{"formula": "Tb3Cr3Ge2Te2", "sg": "P4mm", "xc": "r2SCAN", "remark": "4f moments left out; the magnetic order is undecided", "magnetic moment per atom [μ_B/atom]": 0.41}
{"formula": "Ta₄Si₃(100)", "sg": "I4̄3d", "xc": "r2SCAN", "surface energy [J/m^2]": 1.92}
{"formula": "Pb₂TiO₅", "sg": "Pc", "xc": "r²SCAN+rVV10", "atomic volume [Å^3/atom]": 13.1}
{"formula": "Zn₂GaMoO₅", "sg": "P3m1", "xc": "spin-polarised G0W0 from HSE06", "onset of empty d states above EC in HSE06-based G0W0 [eV]": 2.13}
{"formula": "Mg₅I₂O₁₂", "sg": "R3̄", "xc": "diffusion Monte Carlo on cohesion (with LDA's fixed nodes, against r²SCAN)", "diffusion Monte Carlo correction to the cohesive energy [eV/atom]": -0.16}
{"formula": "TaMn", "sg": "Pm-3m", "xc": "PBEsol", "magnetic moment per atom [μ_B/atom]": 0.00}
{"formula": "NiAlBO₄", "sg": "Pnma", "xc": "HSE06", "E_f [eV/atom]": -2.49}
{"formula": "PtAlNbO₆", "sg": "P2₁2₁2", "xc": "r2SCAN", "atomic volume [Å^3/atom]": 10.5}
{"formula": "VMnFeGa", "sg": "F4̄3m", "case": "double counting: fixed, kelvin: 600", "xc": "PBEsol+DMFT at 600 K with a fixed double counting", "magnetic-ion contribution to the states at the poorer edge of the DMFT gap (0 if there is no gap or a wide band sets it) [%]": 0.00}
{"formula": "Hf2TaC2N", "sg": "P63/mmc", "case": "(10-10) surface", "xc": "r2SCAN", "surface energy [J/m^2]": 2.59}
{"formula": "CaZrSe₃ (calcium zirconium selenide)", "sg": "Pnma", "xc": "r2SCAN", "density [g cm⁻³]": 4.32, "energy relative to competing phases [meV atom⁻¹]": 35, "cohesive energy [eV/atom]": 4.91}
{"formula": "AlN", "sg": "Pa-3", "xc": "r2SCAN", "density [g cm⁻³]": 3.40, "energy relative to competing phases [meV atom⁻¹]": 459, "cohesive energy [eV/atom]": 5.36, "experiment": "AlN (P63mc): density = 3.255 g/cm³ (ceramic, 98-99.8% purity), cohesive energy = 5.76 eV per atom (heats of formation)"}
{"formula": "Cu₃PdSbSe₅", "sg": "P2₁2₁2₁", "xc": "HSE06+D3", "calculated smallest valence-to-conduction band separation at the same k-point [eV]": 0.69, "density [g cm⁻³]": 6.80}
{"formula": "Pd₇Ge", "sg": "Fm3̄m", "xc": "the RPA on formation and cohesion (on r²SCAN's orbitals)", "RPA cohesive energy [eV/atom]": 3.82, "random-phase-approximation (RPA) formation energy [eV/atom]": -0.21}
{"formula": "Mg2CrBi", "sg": "Cmcm", "xc": "r²SCAN+rVV10", "E_f [eV/atom]": -0.12}
{"formula": "SrSi₂ (strontium disilicide)", "sg": "Pnma", "xc": "HSE06", "calculated smallest valence-to-conduction band separation at the same k-point [eV]": 1.25, "calculated band gap with SOC [eV]": 1.05, "experiment": "SrSi2 (P4132): smallest direct gap = 0.04 eV (polycrystal, interband onset in infrared optical conductivity), band gap = 0.04 eV (infrared optical conductivity)"}